Calculated properties

Formula & Symmetry & Case & Functional & Remark & Result & experiment \\
\hline
SnS$_{2}$ & - & O$_{\mathrm{S}}$ in a sheet, substitution level 1/24 & PBEsol & - & theoretical widest band gap in the vicinity of the Fermi level 1.444 eV; theoretical energy of the lowest unoccupied state relative to the highest occupied state 1.444 eV & - \\
AlSc$_{4}$YN$_{6}$ & Pmmm & In$_{\mathrm{Sc}}$ (site 1 of 2), substitution level 1/8 & GW (G₀W₀@HSE06) & - & theoretical widest band gap in the vicinity of the Fermi level 1.770 eV; theoretical energy of the lowest unoccupied state relative to the highest occupied state 1.770 eV & - \\
Nb$_{2}$AlScO$_{8}$ & Cm & - & HSE06 & - & theoretical widest band gap in the vicinity of the Fermi level 4.955 eV; theoretical energy of the lowest unoccupied state relative to the highest occupied state 4.955 eV & - \\
BaV2O6 & C222 & S substituting for O (site 1 of 5), 1 in 18 & HSE06 & - & theoretical widest band gap in the vicinity of the Fermi level 3.026 eV; theoretical energy of the lowest unoccupied state relative to the highest occupied state 3.026 eV & - \\
namansilite (MnNaSi$_{2}$O$_{6}$) & - & V$_{\mathrm{O}}^{0}$ (site 1 of 3), 40-atom simulation cell & r2SCANh & - & theoretical widest band gap in the vicinity of the Fermi level 1.501 eV; theoretical energy of the lowest unoccupied state relative to the highest occupied state 1.501 eV; total magnetic moment per cell 16 Bohr magnetons; maximum site-projected spin moment 4.116 Bohr magnetons & - \\
Be2H4BNO3F2 & R3 & neutral B-on-Be antisite (site 1 of 2), 52-atom cell & LDA & - & theoretical widest band gap in the vicinity of the Fermi level 6.039 eV; theoretical energy of the lowest unoccupied state relative to the highest occupied state 0.000 eV & undoped Be2H4BNO3F2 (R32): optical gap = 8.12 eV (UV absorption edge) \\
Cd$_{2}$MgS$_{3}$ & Cm & V$_{\mathrm{S}}^{0}$ (site 1 of 6), 36-atom simulation cell & DD-RSH-CAM & - & theoretical widest band gap in the vicinity of the Fermi level 3.231 eV; theoretical energy of the lowest unoccupied state relative to the highest occupied state 3.231 eV & - \\
Ag$_{3}$AsO$_{4}$ & P-1 & - & HISS & - & theoretical widest band gap in the vicinity of the Fermi level 2.028 eV; theoretical energy of the lowest unoccupied state relative to the highest occupied state 2.028 eV & Ag3AsO4 (P-43n): band gap = 1.6 eV (powder) \\
Ti$_{6}$Li$_{2}$O$_{13}$ & C2/m & - & HSE06 & - & theoretical widest band gap in the vicinity of the Fermi level 4.689 eV; theoretical energy of the lowest unoccupied state relative to the highest occupied state 4.689 eV & band gap = 3.52 eV (powder) \\
H$_{8}$CdCuO$_{4}$Cl$_{4}$ & P-1 & Br$_{\mathrm{Cl}}$ (2-fold site), substitution level 1/12 & HSE06 & doubtful & theoretical widest band gap in the vicinity of the Fermi level 3.136 eV & - \\
UBaSi$_{2}$O$_{8}$ & Cmcm & Sb$_{\mathrm{Si}}$, substitution level 1/4 & HSE06 & doubtful & theoretical widest band gap in the vicinity of the Fermi level 1.765 eV & - \\
RhKTe$_{2}$ & R-3m & O$_{\mathrm{i}}^{0}$, 28-atom simulation cell & SCAN & - & theoretical widest band gap in the vicinity of the Fermi level 0.672 eV; theoretical energy of the lowest unoccupied state relative to the highest occupied state 0.672 eV & - \\